Calculated properties

Task: estimate the DFT (PBEsol) result for AlIn3P2AsSb (Pmm2).
Answer: heat of formation -0.19 eV atom⁻¹

Q: What does MACE-MPA-0 (machine-learned potential) give for WSiC2 (Pmn21)?
A: The heat of formation is 0.16 eV atom⁻¹.

Q: What does DFT (PBE) give for the (110) surface of 3C-SiC (F-43m) (4.6 Å film, hydrogen-capped) (remark: doubtful: it includes the strain energy of another functional's geometry)?
A: The γ (relative to bulk and molecular H2) is -0.160 J m⁻².

Task: estimate the SevenNet-l3i5 (machine-learned potential) result for ordered Ga0.6Al0.4P (R3m).
Answer: volume per atom 20.8 Å³ per atom

Task: estimate the PBE+D3(BJ) result for TaPt3S2Se6 (Pm).
Answer: N(E) within ~0.4 eV of EF 0.261 states/eV per atom

Task: estimate the DFT (PBEsol) result for an ordered Ge0.125Si0.875(010) slab (Cmm2) (19.0 Å film, hydrogen-capped).
Answer: calculated direct band gap 0.486 eV

Task: estimate the DFT (PBE) result for an ordered NiGe0.5Si0.5(010) slab (Pmn21) (10.7 Å film).
Answer: average nearest-neighbor distance ⟨dNN⟩ 2.331 angstrom, separation of the film's two opposite outermost atomic planes 9.863 angstrom and closest atom–atom distance 2.269 angstrom

Q: What does B3LYP give for the point defect V_Zn^{0} (site 1 of 2) in CdZn2O3 (P63mc) (48-atom cell) (remark: doubtful: the moment doesn't fit the electron count, so bands are partly filled on this k-mesh)?
A: The calculated largest energy gap near the Fermi level is 0.862 eV, the calculated occupied-unoccupied gap is 0.000 eV, the net spin magnetic moment per cell is 1 Bohr magnetons and the maximum local spin moment is 0.384 Bohr magnetons.

Q: What does DFT (PBE) give for IrCuAl4 (I422) (remark: without LO-TO splitting)?
A: The highest Γ-point phonon frequency is 337 cm-1.

Task: estimate the DFT (PBEsol) result for the (11-20) surface of HfSiC2 (R3m) (8.2 Å film).
Answer: valence band maximum below the vacuum level 3.84 eV

Task: estimate the DFT-LDA result for the (001) surface of rock-salt HfC (Fm-3m) (16.3 Å film).
Answer: calculated energy gap 0.00 eV

Q: What does DFT-LDA give for a Co2Ni2Cu(10-11) slab (R-3m) (8.5 Å film)?
A: The magnetic moment is 0.91 μ_B/atom.

Task: estimate the PET-OMat-S (machine-learned potential) result for a sheet of Hf2Sn2Te3SSe4.
Answer: heat of formation -0.70 eV atom⁻¹

Task: estimate the PET-OMat-S (machine-learned potential) result for the point defect H_i^{0} in HfZrTi2O8 (P2) (36-atom cell, from the pure elements).
Answer: energy of formation 0.22 eV

Q: What does vdW-DF give for Sr2PdO3 (Immm) (under +3.6% of biaxial strain in the (001) plane)?
A: The calculated occupied-unoccupied gap is 0.173 eV.

Task: estimate the DFT (PBEsol) result for the point defect Na_Sr (site 2 of 2) in ordered Ba0.25Sr0.75F2 (R-3m) (1 in 9).
Answer: net spin magnetic moment per cell 1 Bohr magnetons and maximum local spin moment 0.107 Bohr magnetons

Task: estimate the HSEsol result for a (100) film of SiO2 (about 8 Å thick).
Answer: calculated direct band gap 6.444 eV

Q: What does r2SCAN meta-GGA give for an InGaO3(0001) slab (R-3) (14.3 Å film)?
A: The E_surf is 1.34 J m⁻².

Q: What does PET-OMat-S (machine-learned potential) give for a neutral C vacancy (next to 4 C) in SiC3 (R3m) (under -0.75% of biaxial strain in the (0001) plane ({111} on the underlying cubic axes), 28-atom cell, Si-rich)?
A: The energy of formation is 4.42 eV.

Task: estimate the DFT (PBEsol) result for Y2ScGaAl2N6 (C2).
Answer: hole effective mass (harmonic mean over directions) 0.412 m₀

Task: estimate the DFT (PBEsol) result for a (10-10) film of ZrN (about 8 Å thick, with Mo for the outermost Zr).
Answer: electron work function 3.88 eV

Task: estimate the DFT (PBEsol) result for the point defect Y_Ba in Ba3N (P63/mcm) (1 in 18).
Answer: substitution energy E_sub -0.35 eV

Task: estimate the HSE06@PBE result for a GaAlO3(11-20) slab (R3c) (4.9 Å film).
Answer: calculated energy gap 3.70 eV
When GaAlO3 (alloy, R-3c) is measured, the band gap is 6.45 eV (film, XPS energy-loss onset).

Q: What does DFT (PBEsol) give for a Ga2AlSbAs2(11-20) slab (P3m1) (6.2 Å film)?
A: The valence band maximum below the vacuum level is 4.99 eV.

Task: estimate the DFT (PBE) result for an ordered BaSi1.5Ge0.5(010) slab (Imm2) (9.4 Å film).
Answer: N(E) within ~0.2 eV of EF 0.398 states/eV per atom

Task: estimate the RPBE result for a (110) film of HfNiSi (about 10 Å thick (on the ordered crystal's own axes), with V for the outermost Hf).
Answer: CBM depth below vacuum 4.42 eV

Q: What does DFT (PBE) give for a sheet of PbSiCTe (remark: doubtful)?
A: The valence band maximum below the vacuum level is 4.25 eV.

Q: What does DFT (PBEsol) give for a neutral O vacancy (next to 1 Ge, 1 Si and 1 Sn) in Ge2SnSiO8 (Immm) (36-atom cell)?
A: The mean radial shift ⟨Δr⟩ of the defect's first neighbours (negative if inward) is -0.073 angstrom and the displacement d_max of the most displaced host atom is 0.533 angstrom.

Q: What does DFT (PBEsol) give for a ScCu2PS2(100) slab (I4/mmm) (3.7 Å film)?
A: The N(E) within ~0.2 eV of EF is 1.393 states/eV per atom.

Task: estimate the DFT (PBEsol) result for the point defect As_Al^{0} (site 4 of 6) in Al6PAs2Sb3 (Pm) (48-atom cell).
Answer: mean radial shift ⟨Δr⟩ of the defect's first neighbours (negative if inward) 0.108 angstrom and displacement d_max of the most displaced host atom 0.207 angstrom

Q: What does DFT (PBE) give for a TiWSi4(110) slab (F222) (6.1 Å film)?
A: The average nearest-neighbor distance ⟨dNN⟩ is 2.449 angstrom, the separation of the film's two opposite outermost atomic planes is 5.588 angstrom and the closest atom–atom distance is 2.360 angstrom.

Q: What does DFT (PBEsol) give for a neutral S vacancy (next to 1 Mo and 2 Ta) in a sheet of TaWMoS6 (27-atom cell)?
A: The geometric thickness (center to center of the outermost atoms) is 3.197 angstrom, the mean radial shift ⟨Δr⟩ of the defect's first neighbours (negative if inward) is -0.017 angstrom and the displacement d_max of the most displaced host atom is 0.083 angstrom.